First-principles data

DFT (PBEsol) run on In₂SeS, 2D sheet (remark: doubtful: the cell and its end members may not have kept one structure) finished: enthalpy of mixing from the two-dimensional end members InSe and InS of the same structure type = 1.881 meV atom⁻¹
DFT (PBEsol) run on CuPdHf₄ [Cmmm], neutral palladium-on-copper antisite defect, 36-atom cell finished: density of states within about 0.4 eV of the Fermi energy = 0.636 states/eV per atom
r²SCAN+rVV10 run on SnIr₂LaGe [Cmme], platinum incorporated on the iridium sublattice (5-fold site), 1 in 12 finished: substitutional energy = -0.78 eV
MACE-MPA-0 (machine-learned potential) run on Au₄PtSc₅ [P4/mmm] finished: V/N = 19.4 Å3/atom
optPBE-vdW run on Y6Te3Se2 [C2/m], S substituting for Se, 1 in 6 finished: density of states within about 0.4 eV of the Fermi energy = 0.637 states/eV per atom
r2SCAN meta-GGA run on Ni₃V(100) surface [Pmmn], 4.0 Å film finished: calculated bandgap = 0.00 eV
DFT-LDA run on WSiC₂ [R3m] finished: density of states within about 0.4 eV of the Fermi energy = 0.420 states/eV per atom
r2SCAN meta-GGA run on Pt5Al3 [Pbam], Au substituting for Pt (next to 5 Al and 7 Pt), 1 in 20 finished: cell parameter a = 5.433 angstrom, unit-cell parameter b = 10.81 angstrom, c-axis length = 3.980 angstrom, avg. dopant–NN distance (12 neighbors) = 2.794 angstrom, lattice volume change on a per-atom basis = 0.602 %
DFT (PBEsol) run on NiHf₂C(001) surface [Cmcm], 5.1 Å film finished: density of states within about 0.2 eV of the Fermi energy = 0.695 states/eV per atom
PET-OMAD-S (machine-learned potential) run on HfTe₃ [P2₁/m], zirconium incorporated on the hafnium sublattice, 1 in 8 (remark: doubtful: it includes the strain energy of another functional's geometry) finished: substitutional energy = -0.36 eV
r²SCAN+D3(BJ) run on Sc₂S₃ [P3̄m1], 2D sheet, 2 layers finished: cleavage energy = 0.31 J/m2
PET-OMat-S (machine-learned potential) run on In₄Ba₃Ge₂ [C2/m] finished: GH = 16.98 GPa, Hill Young's modulus EH = 42.65 GPa, νH = 0.256, longitudinal wave velocity of the polycrystalline aggregate = 3.006 km s⁻¹, polycrystalline transverse sound velocity = 1.721 km s⁻¹, elastic-constant Debye temperature TD = 178.0 K
DFT (PBEsol) run on IrRu₂Si₃(110) surface [P4/mmm], 8.3 Å film finished: surface formation energy = 1.26 J/m2
DFT-LDA run on PtCa₂Ge₂ [C2/m], neutral germanium-on-platinum antisite defect, 30-atom cell finished: density of states within about 0.4 eV of the Fermi energy = 0.383 states/eV per atom
HSE06 hybrid DFT run on B₆AlInSb₆As₂ [Fmm2] (remark: doubtful: it includes the strain energy of another functional's geometry) finished: excess enthalpy over a mechanical mixture of Pmm2 B₃AlSb₃As and Pmm2 B₃InSb₃As = 2.850 meV atom⁻¹
DFT (PBEsol) run on Ni [R3̄m] (remark: doubtful: it relaxed to a cell whose proportions differ from the given one's by over 8%) finished: density of states within about 0.4 eV of the Fermi energy = 1.573 states/eV per atom, electron spin polarization in an energy window around EF = -69.15 %, maximum spin magnetic moment on a single atom = 0.666 μB; vs observed: Ni (Fm-3m): ordered moment 0.6 μB (for Ni, reduced to saturation at 0 K)
HSEsol run on RbCsHOCl(010) surface [Cm], 8.6 Å film finished: calculated smallest direct gap = 4.101 eV
HLE17 run on NbCa₃N₃ [Cmcm], neutral vacancy on the calcium sublattice (5-fold site), 28-atom cell (remark: doubtful: the moment doesn't fit the electron count, so bands are partly filled on this k-mesh) finished: total spin magnetic moment of the cell = 1.333 μB, maximum spin magnetic moment on a single atom = 0.431 μB
r²SCAN+D3(BJ) run on MoNbSe₃Te [Pmn2₁], 2D sheet, 2 layers finished: cleavage energy = 0.50 J/m2
r2SCAN meta-GGA run on AlCsTe₂(100) surface [I4/mcm], 9.0 Å film finished: electron affinity χ = 2.68 eV
DFT (PBEsol) run on WTa₂ZrC₄, (112̄0) slab, about 8 Å thick finished: density of states within about 0.2 eV of the Fermi energy = 0.462 states/eV per atom
PET-OMat-S (machine-learned potential) run on SnAlS₂(100) surface [I4/mcm], 11.7 Å film finished: surface formation energy = 0.10 J/m2
r2SCAN meta-GGA run on CuK₂Br₃ [Pnma] finished: calculated largest Eg near the Fermi energy = 2.391 eV, calculated electronic gap between occupied and empty levels = 2.391 eV
HSE06 hybrid DFT run on ScYAs [P4/nmm] finished: density of states within about 0.2 eV of the Fermi energy = 0.579 states/eV per atom
rSCAN run on IrLiCs₂Br₆ [P3̄m1] (remark: doubtful) finished: harmonic average of the effective mass of holes over crystal directions = 2.498 m_e
HSE06 hybrid DFT run on AcHO₂(010) surface [P2₁/m], 12.2 Å film finished: calculated smallest direct gap = 3.929 eV
HSE03 run on Sn2Pt2SSe7 [Cm], sheet, 1 layer finished: effective mass of electrons = 0.46 m_e
HSE06 hybrid DFT run on Rb₂GeAs₂ [Ibam], neutral vacancy on the rubidium sublattice, 30-atom cell finished: total spin magnetic moment of the cell = 1 μB, maximum spin magnetic moment on a single atom = 0.113 μB
r2SCAN meta-GGA run on MgBa [P4/mmm] finished: formation energy per atom = -0.05 eV per atom
SOGGA11 run on VCsP₂S₇ [C2] finished: maximum spin magnetic moment on a single atom = 1.724 μB
HSE06+D3(BJ) run on Sb₃Se₄ [R3̄m], sulfur incorporated on the selenium sublattice (3-fold site), 1 in 16 finished: density of states within about 0.4 eV of the Fermi energy = 0.334 states/eV per atom
DFT (PBEsol) run on Ta3Ir [Pm-3n] finished: V/N = 16.7 Å3/atom